Computed values

| crystal | space group | system | theory | average volume per atom [Å^3/atom] | lab value |
|---|---|---|---|---|---|
| Co1 Sn1 Ti1 | P$\bar{6}$2m, hexagonal | - | r2SCAN | 15.7 | Co1 Sn1 Ti1 (F-43m): volume = 17.97 Å³/atom (diffraction) |
| N2 Se2 Sr5 | C2/m, monoclinic | under an applied pressure of 8 GPa | PET-OMat-S (machine-learned potential) | 23.4 | - |
| F3 Sc1 | P6$_{3}$/mmc, hexagonal | - | PBEsol | 9.8 | F3 Sc1 (Pm-3m): volume = 16.15 Å³/atom (300 K, diffraction) |
| Fe4 Ga3 Ge1 | R3, rhombohedral | - | r2SCAN | 13.1 | - |